Within r2SCAN+rVV10, BiF4 [I4/mmm] is found to have an E_f of -2.1 eV per atom.

KNaCl2 [R-3m] was studied in r2SCAN+rVV10, where its net magnetic moment μ equals 0.0 μB per atom.

Experiment gives YCo3B2 (P6/mmm) a volume of 11.11 Å³/atom (diffraction). Within r2SCAN, YCo3B2 [P6/mmm] (no spin) is found to have an average volume per atom of 11 Å³/atom.

Within r2SCAN+rVV10, Zn2Sn4As5 [P-3m1] is found to have a theoretical density of 6.64 g cm⁻³, an E_compound − E_competing phases of 101 meV per atom, a cohesive energy of 3.06 eV per atom and a DOS at the Fermi level of 0.32 per eV per atom.

Lu2O2Te [P-3m1] was studied in r2SCAN, where its theoretical density equals 9.41 g cm⁻³.

Within PBEsol, Li2RhH3 [Immm] is found to have an ω_log of 58.8 meV, a London penetration depth λL in the clean limit of 38 nm, a coherence length ξ of the defect-free superconductor of 6927 nm and a λ⟨ω²⟩ of 2678 meV².

Ag4SiO4 [I-4m2] (temperature: 300) was studied in Boltzmann equation in PET-MAD, on a structure that the potential relaxed and DFT didn't, where its directionally averaged lattice contribution to the thermal conductivity at 300 K (MLFF + BTE) equals 1.57 W/m-K, its κL along the highest-κL direction (BTE, MLIP, 300 K) equals 1.96 W/m-K, its smallest principal value of the MLIP-based BTE lattice thermal conductivity tensor at 300 K equals 0.80 W/m-K, its lattice thermal conductivity anisotropy ratio κ_max/κ_min at 300 K (BTE, machine-learned potential) equals 2.46, its orientation-averaged phonon thermal conductivity at 300 K excluding phonon-isotope scattering (BTE with MLIP force constants) equals 1.58 W/m-K and its mean frequency-normalised phonon linewidth at 300 K from MLIP-based Boltzmann transport equals 5.4 %.

ScAgZnAsP [P3m1] was studied in PBE (remark: without LO-TO splitting), where its top zone-centre optical mode equals 267 cm⁻¹.